First-principles data

BLYP predicts that CeCu2Si2 (I4/mmm) has a lattice constant a of 4.172 Å and a lattice constant c of 10.035 Å. Experimentally, CeCu2Si2 (I4/mmm) has a = 4.1, c = 9.91 Å (X-ray powder diffraction).
BEEF-vdW predicts that Ag2Nb(S2)(P2S6) (Pnma) has a theoretical least direct gap of 1.76 eV.
HSE06 hybrid DFT gives CoGa2O4 (Imma) a static dielectric constant of 10.4. As measured, CoGa2O4 (spinel, Fd-3m) has a static permittivity of 9.2 (single crystal, 0.2-9.2 GHz).
r2SCAN0 predicts that Heusler Co2TiSn has a net magnetic moment of 0.51 μB/atom. When Co2TiSn (Fm-3m) is measured, the saturation moment per atom is 0.4925 μB (L2_1 Heusler, 5 K, SQUID magnetometry).
AM05 predicts that karrooite (MgTi2O5) (Cmcm) has a volume of 11.3 Å³/atom. Measurements on MgTi2O5 (Cmcm) find a volume of 11.37 Å³/atom (diffraction).
r2SCAN0 predicts that fluorite ThO2 has a volume of 14.5 Å³/atom. When it is measured, the volume is 14.57 Å³/atom (diffraction).
r2SCANh gives CsBi3Se5 (Pnma) a formation energy of -0.67 eV/atom.
DFT (PBE) gives Nd4InSbS9 (P4_32_12) (remark: 4f levels left out) a theoretical least direct gap of 2.20 eV.
LC-ωPBE gives CdSb (Pbca) (on the r2SCAN+rVV10 structure) a theoretical band gap of 4.31 eV. In experiments on CdSb (Pbca), the band gap is 0.48 eV (orthorhombic).
B3LYP predicts that Bi4Ge3O12 (I-43d) (on the r2SCAN structure) has a theoretical least direct gap of 5.38 eV. Experimentally, Bi4Ge3O12 (I-43d) has a band gap of 4.1 eV (eulytite, 298 K, approximate value).
G0W0@HSE06 predicts that Bi2Hg3S2Cl8 (C2/m) (on the r2SCAN+rVV10 structure) has a theoretical least direct gap of 5.01 eV. Measurements on it find a band gap of 3.26 eV (optical measurement).
AM05 predicts that Cd4As2I3 (Pa-3) has a formation energy of -0.32 eV/atom.
rev-vdW-DF2 gives Sc5Ge3 (P63/mcm) a volume of 19.9 Å³/atom.
rev-vdW-DF2 gives hübnerite (MnWO4) a spin moment of Mn of 3.89 μB. In experiments on it, the ordered moment is 4.5 μB (wolframite, monoclinic P2/c, for Mn, 9 K, neutron diffraction).
rVV10 predicts that NdAlGe (I4_1md) has a longitudinal speed of sound of 4.83 km/s, a transverse speed of sound of 2.85 km/s and a Debye temperature of 330 K.
BLYP predicts that cubic Laves phase LaAl2 (Fd-3m) has a bulk modulus of 58 GPa. Experiment gives LaAl2 (Fd-3m) a bulk modulus of 69 GPa.